Calculated properties

Co1 La1 Pt3 Rh1 (Imma); AM05 (remark: not the ground state); net magnetic moment: 0.28 μB per atom
Fe1 Pt3 (I4/mmm), under biaxial strain of +1.5% in the (001) plane; HSE12s (remark: doubtful); volume: 14.9 Å³ per atom [expt.: unstrained Fe1 Pt3 (Pm-3m): volume = 14.42 Å³/atom (diffraction)]